IrPdCuAl (#216), -0.5% uniaxial strain along [110] by GAM => volume per atom 14 Å3/atom
GeC (P-6m2) by LDA => volume per atom 12 Å3/atom
Cu2ZnO4 (I41/amd) by PBEsol => volume per atom 11 Å3/atom
BaCdGa$_{3}$ (#119) by TM => volume per atom 23 Å3/atom
Mg4STe3 (Amm2) by SevenNet-l3i5 (machine-learned potential) => volume per atom 31 Å3/atom
Sr$_{2}$ScO$_{3}$H (#107) by MACE-MPA-0 (machine-learned potential) => volume per atom 15 Å3/atom
AgPbAlTe$_{3}$ (#8) by PBEsol => volume per atom 33 Å3/atom
gamma-nickel(II) orthosilicate, +1.6% biaxial strain in the (110) plane by Hartree-Fock => volume per atom 10 Å3/atom; vs lab value: unstrained Ni2SiO4 (Fd-3m): volume 9.30 Å³/atom (296 K, diffraction)
Cs$_{2}$LuAgBr$_{6}$ (#225) by PBEsol => volume per atom 33 Å3/atom
TiZn$_{2}$Si (#123) by PBEsol => volume per atom 14 Å3/atom
Mg2Sc2MoWO8 (C2/m), -1.5% uniaxial strain along [010] by HSE06 (remark: not the ground state) => volume per atom 12 Å3/atom
SrZn$_{2}$O$_{3}$ (#71) by rigid-ion Morse (force field) => volume per atom 12 Å3/atom
CaAgZnSi$_{2}$ (#119) by PBEsol => volume per atom 18 Å3/atom
Ag$_{2}$Ga$_{2}$SSe$_{3}$ (#5) by LDA => volume per atom 23 Å3/atom
K5H4Cl (Immm) by HSE06 => volume per atom 25 Å3/atom
Zn$_{3}$Se$_{2}$Te (#44), +3% biaxial strain in the (001) plane by SevenNet-l3i5+D3(BJ) (machine-learned potential) => volume per atom 25 Å3/atom